Calculated properties

With PBE, we obtain for trigonal ScInGaN$_3$ (P3m1) a calculated widest gap near the Fermi level of 0.905 eV and a calculated gap between filled and empty levels of 0.905 eV.
With PBE, we obtain for the (010) monoclinic FeNiB$_2$ surface (P2$_1$/m) (thickness t = 6.0 Å) (remark: doubtful) a surface energy of 2.95 J/m².
With PBEsol, we obtain for the (100) orthorhombic Ga$_2$AlAs$_2$Sb surface (Imm2) (thickness t = 8.4 Å) a calculated smallest direct gap of 0.677 eV.
With PBE, we obtain for trigonal Si$_4$GeC$_3$ (P3m1) a volume of 13.4 Å³ per atom.
With PBEsol, we obtain for tetragonal LiAg$_2$NbS$_4$ (P$\bar{4}$2m) an elastic Debye temperature of 195.6 K.
With PBE, we obtain for a (111) film of Ta (about 13 Å thick) a work function of 3.79 eV.
Calculations on the (001) arsenopyrite iron arsenide sulfide surface (thickness t = 10.5 Å) with PET-MAD-S 1.6 (machine-learned potential) yield a surface energy of 1.16 J/m².
With SevenNet-0 (machine-learned potential), we obtain for monoclinic Ag$_{10}$SbPS$_8$ (Cm) a volume of 22.6 Å³ per atom.
With RPBE, we obtain for the (11$\bar{2}$0) rhombohedral InAlPAs surface (R3m) (thickness t = 6.1 Å) an ionization potential of 5.15 eV.
Calculations on rock-salt yttrium(III) nitride (Fm$\bar{3}$m) with PBE yield a calculated smallest direct gap of 0.601 eV. In the lab, it shows a smallest direct gap of 1.45 eV (powder, optical absorption edge).
With PBEsol, we obtain for Si$_{\mathrm{B}}$ (site 2 of 4) in monoclinic InAlB$_4$N$_6$ (Cm) (1 of 12 replaced) a lattice constant a of 10.75 Å, a lattice constant b of 2.768 Å, a lattice constant c of 6.742 Å, a mean distance from the doped site to its 4 nearest neighbours of 1.760 Å and a change in volume per atom of 2.689 %.
With SevenNet-0 (machine-learned potential), we obtain for monoclinic Co$_3$NiCu$_2$ (C2/m) (remark: without LO-TO splitting) a top optical phonon of 248 cm⁻¹.